According to DFT (LDA), C4HP5 (P21/c) (remark: doubtful: it includes the strain energy of another functional's geometry) has a heat of formation of 0.67 eV/atom.
At the DFT-r2SCAN level, Zr2TaMoGe2 (Pmc21) shows a heat of formation of -0.73 eV/atom.
According to LAK, ordered Cs0.5K0.5O (C2/c) (remark: doubtful: it includes the strain energy of another functional's geometry) has a heat of formation of -1.22 eV/atom.
According to DFT-PBEsol, LaPtGeSi (Cmcm) has a ΘD (elastic) of 307.1 K.
At the rev-vdW-DF2 level, La2PbI2 (R-3m) (-1% biaxial strain in the (001) plane) shows an E(ε) − E(0) of 1.345 meV/atom and an avg. in-plane stress (+ = tension) of -0.532 GPa.
According to EAM (force field), Fe3Co2Pt6Ni (Amm2) (at 1.5 GPa) has a volume per atom of 12.7 A^3/atom.
At the WC level, ordered Sr0.8Ca0.2S (I4/mmm) (remark: doubtful) shows an electron effective mass m* of 0.42 m₀.
At the HSE06+D3 level, monoclinic benzene (C6H6) (at 3 GPa) shows a calculated electronic band gap of 4.99 eV.
Experiment gives unstrained SiO2 (P42/mnm) an optical gap of 8.75 eV (single crystal, 290 K, optical absorption threshold). According to TPSS, alpha-cristobalite SiO2 (P41212) (+2.25% shear strain between [001] and [100]) has a calculated smallest direct gap of 6.138 eV.
At the OFR2 level, MgYAu2 (Amm2) shows a heat of formation of -0.69 eV/atom.
According to EAM (force field), CoAg2 (I4/mmm) has a lowest zone-center optical phonon frequency (negative if imaginary) of 104.3 cm^-1.
According to DFT-PBEsol, Ti12FeCo3 (C2/m) (-3% biaxial strain in the (001) plane) has a volume per atom of 13.9 A^3/atom.